Computed values

1. CoAg2Cu (space group No. 123): DFT-r2SCAN magnetic moment 0.49 μB/atom
2. BaLaFeTiO6 (space group I-4): DFT-HSE06 (remark: not the ground state) magnetic moment 0.50 μB/atom
3. Sb4SiSe8 (space group F-43m): DFT-HSE06 calculated minimum direct band gap 1.641 eV
4. PdPt6Ni5 (space group No. 71): N12 magnetic moment 0.45 μB/atom
5. BaMgCo5P2 (space group No. 123): MACE-MPA-0 (machine-learned potential) second-order elastic constant C44 49.80 GPa, Voigt-Reuss-Hill Poisson ratio ν_VRH 0.313, isotropic aggregate VP 4.955 km/s, S-wave velocity of the polycrystalline material 2.585 km/s, Debye temperature derived from elastic moduli 345.5 K
6. K2AgAuO2 (space group No. 12): DFT-PBEsol lowest optical-branch frequency at the BZ center (negative for an imaginary mode) 57.64 1/cm
7. Ta2MoWN2 (space group No. 11): SevenNet-0 (machine-learned potential) ΔHf -0.79 eV per atom
8. Li2SrCrO4 (space group No. 121): AM05+U maximum local spin moment 2.005 μ_B
9. C4H16Cl6N2Pt (space group No. 71), under uniaxial strain of -2.4% in the [100] direction: WC (remark: doubtful) direction-averaged hole mass mh (harmonic mean) 4.873 m_e
10. SnSSe (space group No. 186), biaxial ε∥ = +1%, (0001) plane: r2SCAN+D3(BJ) a 3.779 Å, ρ 5.085 g cm⁻³, mean nearest-neighbour (NN) spacing 2.638 Å, smallest first-neighbour distance of sulfur 2.611 Å, largest S–ligand distance in the first coordination shell 2.611 Å
11. Ca2HfTiO6 (space group No. 87): WC (remark: doubtful) me* 0.98 m_e
12. CrIr7 (space group No. 225): PBEsol+DMFT long-time d-shell moment in the paramagnet (maximum over sites) 1.286 μ_B, largest instantaneous d-shell magnetic moment 2.419 μ_B, QP mass enhancement 1.551
13. iron distannide (space group No. 140), [100]–[001] shear strain: +3%: DFT-r2SCAN magnetic moment 0.60 μB/atom
14. K2SiAs2 (space group No. 72): DFT-r2SCAN me* 0.82 m_e
15. MgLu2S3 (space group No. 164): HSE03 (remark: without LO-TO splitting) highest phonon wavenumber at q = 0 (without LO–TO splitting) 350 1/cm
16. L12 YAl3 (space group Pm-3m): DFT-r2SCAN calculated E_gap 0.00 eV
17. NaTbSe2 (space group No. 166): DFT-HSE06 magnetic moment 1.50 μB/atom
18. CsCuSe (space group No. 63): DFT-PBEsol ΔHf -0.69 eV per atom
19. TaTi2SiC4 (space group No. 156), biaxial ε∥ = -3%, (10-10) plane: DFT-PBEsol density of states N(E) averaged over approximately EF ± 0.2 eV 0.268 states/eV per atom, strain energy per atom 22.06 meV per atom, direction-averaged in-plane stress σip (positive for tension) -9.466 GPa
20. CdSc2Zr (space group No. 123), +2.25% equibiaxial strain in (001), other strain components zero: N12 calculated E_gap 0.00 eV
21. Ca2Ag (space group No. 139): DFT-PBEsol density of states N(E) averaged over approximately EF ± 0.2 eV 0.890 states/eV per atom, mean magnitude of the group velocity on the Fermi surface 4.303 10⁵ m/s, energy relative to the I4/mcm phase 19.98 meV per atom
22. zinc-blende TiC (space group F-43m): DFT-r2SCAN S-wave velocity of the polycrystalline material 3.515 km/s, Debye temperature derived from elastic moduli 500.0 K; vs observed: TiC (Fm-3m): transverse speed of sound = 6.1 km/s (ceramic, 96% dense, pulse-echo ultrasonic), Debye temperature = 940 K (from elastic constants)
23. Sc6RuTe2 (space group No. 189), under uniaxial strain of -0.75% in the [1-100] direction: DFT-r2SCAN (remark: doubtful: the cells may differ in a second way, such as a distortion that only some of them made, so their differences needn't come from the stated change) density of states N(E) averaged over approximately EF ± 0.2 eV 0.907 states/eV per atom
24. Fe6PtNi2 (space group No. 164): HISS (remark: doubtful: it relaxed to a cell whose proportions differ from the given one's by over 8%) cell volume per atom 12.9 Å3/atom
25. Bi2InO4F (space group No. 12): PBEsol+D3(BJ) cell volume per atom 13.7 Å3/atom
26. InF3 (space group R-3c), on the lattice of IrF3: DFT-PBEsol static dielectric constant 9.9
27. VMo2TaSe8 (space group No. 156): DFT-HSE06 magnetic moment 0.13 μB/atom
28. Zr2RuGe2 (space group P4/mbm), +1% uniaxial strain along [110], other dimensions held: r2SCAN+SOC density of states N(E) averaged over approximately EF ± 0.2 eV 0.315 states/eV per atom, strain energy per atom 1.682 meV per atom, longitudinal stress in uniaxial tension (+) or compression (−) 3.064 GPa
29. Co2RuSi2 (space group No. 160): DFT-PBEsol spin polarization near the Fermi level -27.24 %, maximum local spin moment 0.543 μ_B
30. GaAl4AsSb4 (space group No. 44): DFT-r2SCAN cell volume per atom 28.1 Å3/atom
31. tungsten(IV) selenide (space group No. 31), at 8 GPa: r2SCAN+rVV10 cell volume per atom 18.9 Å3/atom; vs observed: WSe2 (P63/mmc) at ambient pressure: volume = 20.26 Å³/atom (diffraction)
32. Ba4Hg2AsP3 (space group No. 1), ordered P1 structure with 44% unlike-atom pairs: DFT-PBEsol (remark: doubtful: it relaxed to a cell whose proportions differ from the given one's by over 8%) me* 0.14 m_e